Simulation summary

Q: What does r2SCAN+rVV10 give for rhombohedral Cu3TaTe3S [R3m]?
A: The E_form is -0.39 eV per atom.

In the lab, SrGeO3 (cubic perovskite, Pm-3m) shows a smallest direct gap of 3.5 eV.
Q: What does HSE06 give for triclinic SrGeO3 [P-1]?
A: The computed lowest direct bandgap is 5.15 eV.

Q: What does r2SCAN+rVV10 give for hexagonal InGaO3 [P6_3/mmc]?
A: The modulus of rigidity is 83 GPa and the Young's modulus is 219 GPa.

Task: estimate the DD-r2SCANH with spin-orbit coupling result for B3 BeSe.
Answer: DD-r2SCANH minimum direct gap minus fundamental gap 2.02 eV

Task: estimate the r²SCAN result for trigonal SrAs2O6 [P-31m].
Answer: V/N 12.5 Å³/atom

Q: What does r²SCAN give for tetragonal CeCuPN [P4/nmm]?
A: The area fraction of {001} facets in the Wulff shape is 0.0 %.

Q: What does r²SCAN give for tetragonal CaSc5Pd6 [P4/mmm]?
A: The mass per unit volume is 6.76 g/cm3, the formation energy ΔE_cp relative to the most competing phases is 0 meV/atom, the crystal binding energy relative to isolated atoms is 4.78 eV per atom and the total density of states (TDOS) at E_F is 0.55 per eV per atom.

Task: estimate the r²SCAN result for the cubic Ba4O3 (100) surface [Pm-3m] (remark: on the BaO side of (100), N next to Ba, H to Ba and O).
Answer: energy barrier for NH3 dissociation from the molecularly adsorbed state (r²SCAN) 0.21 eV and r2SCAN saddle-point energy for NH3 dissociation -0.31 eV

Task: estimate the r²SCAN result for tetragonal TbVO4 [I4_1/amd].
Answer: mass per unit volume 5.64 g/cm3 and formation energy ΔE_cp relative to the most competing phases -209 meV/atom

Q: What does r2SCAN+rVV10 give for orthorhombic Bi3FeO7 [C222_1]?
A: The magnetic moment is 0.00 μB per atom.

Q: What does HSE06 give for trigonal HgMnTeO6 [P312]?
A: The computed lowest direct bandgap is 3.15 eV, the mass per unit volume is 7.19 g/cm3 and the formation energy ΔE_cp relative to the most competing phases is -28 meV/atom.

Task: estimate the r²SCAN result for V13Mo26C26O [R3] (no spin).
Answer: V/N 10.9 Å³/atom

Q: What does r2SCAN+rVV10 give for Gd3BiO3 [C2/m]?
A: The magnetic moment is 0.00 μB per atom.

Q: What does r²SCAN give for orthorhombic Ba2PtCu [Amm2]?
A: The mass per unit volume is 7.20 g/cm3, the formation energy ΔE_cp relative to the most competing phases is 75 meV/atom, the crystal binding energy relative to isolated atoms is 3.88 eV per atom and the total density of states (TDOS) at E_F is 0.64 per eV per atom.

Task: estimate the r²SCAN result for the Heusler DyPd2Sn (110) surface.
Answer: surface energy γ 1.07 J/m^2

Task: estimate the LDA result for tetragonal Sc4Mg3Cu [P4/mmm].
Answer: incompressibility 60 GPa

Task: estimate the r²SCAN result for S as a dilute alloying solute in Ti2SiC MAX phase.
Answer: C-site substitutional solution enthalpy of S -0.73 eV, solution energy of S on the C site at saturation 1.92 eV and misfit volume of substitutional sulfur on the carbon sublattice 9.0 Å³

Q: What does r²SCAN give for the rhombohedral Mg4NiRh3 (10-11) surface [R-3m] (nonmagnetic calculation)?
A: The surface energy γ is 1.81 J/m^2.

Q: What does r²SCAN give for the (312) surface of Ti6PtSb [Pm-3]?
A: The surface energy γ is 1.98 J/m^2.

Q: What does r²SCAN give for tetragonal Y2O2Te [I4/mmm]?
A: The incompressibility is 86 GPa.

Task: estimate the r2SCAN+rVV10 result for the monoclinic AgHg2InS4 (31-3) surface [Cm].
Answer: surface energy γ 0.41 J/m^2

Task: estimate the r²SCAN result for the (010) surface of Zr2ZnN [Cmcm].
Answer: surface energy γ 1.66 J/m^2

Q: What does r²SCAN give for La2InN [P63/mmc]?
A: The E_form is -0.95 eV per atom.

Q: What does r2SCAN+rVV10 give for hexagonal ScPtIn [P-62m]?
A: The weighted surface energy of the Wulff shape is 1.57 J/m^2, the area fraction of the dominant facet family in the Wulff shape is 41 %, the flatness of the crystal's equilibrium form is 1.16, the elongation of the crystal's equilibrium form is 1, the particle sphericity from the Wulff construction is 0.97 and the energy of formation of a 5 nm nanocrystal is -0.789 eV per atom.

Q: What does r²SCAN give for a N interstitial (N(i)) in tetragonal HfTa2N [P4/nmm]?
A: The ΔV_rel(N_i) is 2.1 Å³ and the change in total magnetic moment of the cell on adding one N atom is 0.00 μB.

Q: What does r²SCAN give for rhombohedral La2SnAs [R-3m]?
A: The mass per unit volume is 6.03 g/cm3, the formation energy ΔE_cp relative to the most competing phases is 114 meV/atom, the crystal binding energy relative to isolated atoms is 4.76 eV per atom and the total density of states (TDOS) at E_F is 0.47 per eV per atom.

Q: What does r²SCAN give for rhombohedral Hf12TiN7 [R-3]?
A: The modulus of rigidity is 71 GPa and the Young's modulus is 188 GPa.

Q: What does r²SCAN give for a C interstitial (C(i)) in rhombohedral Al3O3N [R-3m]?
A: The binding energy of a single interstitial C atom is -7.13 eV, the ΔV_rel(C_i) is 10.5 Å³ and the change in total magnetic moment of the cell on adding one C atom is 0.00 μB.

Q: What does r²SCAN give for the (111) surface of MgCuSn [F-43m]?
A: The surface energy γ is 0.98 J/m^2.

Task: estimate the r²SCAN result for the monoclinic Co4Ga13 (110) surface [C2/m] (nonmagnetic calculation).
Answer: E_vac − E_F 4.42 eV

In experiments on BaSm2Te4 (Pnma), the volume is 36.07 Å³/atom (diffraction).
Q: What does r²SCAN give for orthorhombic BaSm2Te4 [Pnma]?
A: The V/N is 37.3 Å³/atom.

Q: What does r2SCAN+rVV10, against HSE06's band edges give for a Ni interstitial (Ni(i)) in cinnabar (HgS)?
A: The donor depth below E_c is 0.82 eV and the energy separation between the deepest defect level and the nearest band edge is 0.82 eV.